HfSnSe$_{2}$Te$_{2}$ in #8 was studied in HSE06+D3(BJ), where its formation energy equals -0.7 eV per atom. zirconium dioxide in #152 was studied in DFT (PBEsol), where its calculated energy band gap equals 4.7 eV. As measured, ZrO2 (phase not stated) has a band gap of 5.8 eV. TiVMo$_{2}$O$_{6}$ in #146 (ε_[0001] = -1%, uniaxial) was studied in DFT (PBEsol) (remark: doubtful), where its V/N equals 10 Å³ per atom. Within DFT (r2SCAN), NiIr$_{2}$Se$_{4}$ in #12 (ε_[001] = -1.6%, uniaxial) is found to have a V/N of 18 Å³ per atom. Bi$_{2}$SeTe$_{2}$ in #160 was studied in r²SCAN+rVV10, where its calculated minimum direct energy gap equals 0.671 eV. When Bi2SeTe2 (R-3m) is measured, the band gap is 0.3 eV (n-type). Within hybrid DFT (HSE06), InBN2 in P3m1 is found to have a calculated minimum direct energy gap of 1.899 eV and a reciprocal of the direction-averaged inverse hole effective mass of 0.517 m_0. TaNi$_{7}$ in #225 was studied in DFT (r2SCAN) (remark: doubtful), where its V/N equals 11 Å³ per atom. Within DFT (PBEsol), ScNbMnFe in #215 is found to have a density of states within about 0.4 eV of the Fermi energy of 0.994 states/eV per atom, an electron spin polarization in an energy window around E$_{F}$ of -17.93 %, a maximum local spin moment of 0.271 μB and a ΔE vs. F-43m order of -19.59 meV atom⁻¹. UNi$_{2}$Ge$_{2}$ in #139 ((100) plane strained biaxially by +3%) was studied in hybrid DFT (HSE06), where its calculated energy band gap equals 0.0 eV. Experimentally, unstrained UNi2Ge2 (ThCr2Si2 type, I4/mmm) has a band gap of 0 eV (a metal, no gap). ordered In$_{0.2}$Sc$_{0.8}$N in #87 was studied in DFT (r2SCAN), where its C$_{13}$ equals 122.9 GPa, its C$_{33}$ equals 374.1 GPa, its C$_{44}$ equals 163.2 GPa, its VRH Poisson's ratio equals 0.214, its longitudinal sound velocity v$_{l}$ (polycrystalline) equals 8.792 km/s and its polycrystalline transverse sound velocity equals 5.302 km/s. ScHTeSe in #36 was studied in r²SCAN+D3(BJ), where its formation energy equals -1.0 eV per atom. CuAuIn in #74 was studied in DFT (r2SCAN), where its V/N equals 19 Å³ per atom. Within DFT (PBEsol), Ti$_{4}$Mn$_{3}$Pd in #123 (ε_[110] = +1.6%, uniaxial) is found to have a net magnetic moment μ of 0.1 μB per atom. lithium superoxide in #225 was studied in hybrid DFT (HSE06), where its density of states within about 0.2 eV of the Fermi energy equals 0.555 states/eV per atom, its Fermi-surface average of v$_{F}$ equals 7.746 10⁵ m/s and its ΔE (vs. Pnnm phase) equals 1495 meV atom⁻¹. chalcopyrite copper indium telluride was studied in DFT (PBEsol), where its formation energy equals -0.2 eV per atom. In the lab, it shows a formation enthalpy of -107.1 kJ/mol. silicon dioxide in #9 ((001) plane strained biaxially by +1.5%) was studied in DFT (r2SCAN), where its calculated energy band gap equals 6.3 eV. Experiment gives unstrained SiO2 (phase not stated) a band gap of 9.0 eV (300 K). CoAg$_{2}$Sn$_{4}$ in #12 was studied in DFT (PBEsol), where its V/N equals 21 Å³ per atom. Within DFT (PBEsol), LaScAl$_{2}$O$_{6}$ in #123 (at 9 gigapascals) is found to have an electron band mass of 0.70 m_0. Within DFT (PBEsol), GeZrO$_{3}$ in #160 (remark: doubtful: two programs disagree under PBEsol) is found to have an electron band mass of 0.83 m_0. Within PBEsol+DMFT, VCu8 in I4/mmm (remark: not the ground state) is found to have a largest persistent d-electron local moment in the paramagnet of 2.768 μB and a maximum equal-time d-shell moment of 3.107 μB. PtIn$_{2}$ in #140 was studied in hybrid DFT (HSE06), where its calculated energy band gap equals 0.0 eV. cubic Laves phase HfNi$_{2}$ was studied in hybrid DFT (HSE06), where its calculated energy band gap equals 0.0 eV. Mg$_{3}$CrO$_{6}$ in #146 was studied in DFT (r2SCAN), where its formation energy equals -2.4 eV per atom. Within hybrid DFT (HSE06), Mn$_{2}$Ga$_{2}$S$_{5}$ in #164 (moments aligned ferromagnetically) is found to have a net magnetic moment μ of 1.1 μB per atom. Within r²SCAN+D3(BJ), C$_{6}$H$_{14}$O$_{5}$ in #5 (at 3 gigapascals) is found to have a V/N of 7 Å³ per atom. In the lab, C6H14O5 (C2) at ambient pressure shows a volume of 7.92 Å³/atom (296 K, diffraction). ordered Cu$_{4}$Sn$_{0.5}$Ge$_{0.5}$ in #89 was studied in PET-OMat-S (machine-learned potential), where its V/N equals 15 Å³ per atom. Within r²SCAN+rVV10, Rh$_{5}$CuAl$_{6}$ in #65 is found to have a density of states within about 0.4 eV of the Fermi energy of 0.358 states/eV per atom. Within DFT (PBEsol), ZrNi8 in I4/mmm is found to have a V/N of 11 Å³ per atom. Zr$_{2}$CoSi$_{2}$ in #12 (ε_[001] = +0.75%, uniaxial) was studied in DFT (PBEsol), where its density of states within about 0.2 eV of the Fermi energy equals 0.708 states/eV per atom, its strain energy equals 0.673 meV atom⁻¹ and its σ$_{uniaxial}$ (tensile > 0) equals 1.831 GPa. Within DFT (PBEsol), ordered Ba$_{0.5}$Sr$_{0.5}$TiO$_{3}$ in #123 is found to have a calculated energy band gap of 1.8 eV. When Ba0.5Sr0.5TiO3 (alloy, Pm-3m) is measured, the optical gap is 3.2 eV (film, spin-coated at 8000 rpm on Si(100), annealed 850 C, reflectance Tauc plot). Within TM, AuVF6 in R-3 (remark: doubtful) is found to have a reciprocal of the direction-averaged inverse hole effective mass of 1.461 m_0. HfSn2TiS8 in C2/m was studied in hybrid DFT (HSE06), where its a-axis lattice constant equals 12.45 angstrom, its b equals 7.323 angstrom, its c-axis lattice parameter equals 7.117 angstrom, its crystallographic density D$_{x}$ equals 4.415 g/cm^3, its avg. NN distance r$_{NN}$ equals 2.486 angstrom and its angle between the a and c axes of the conventional cell equals 123.3 °.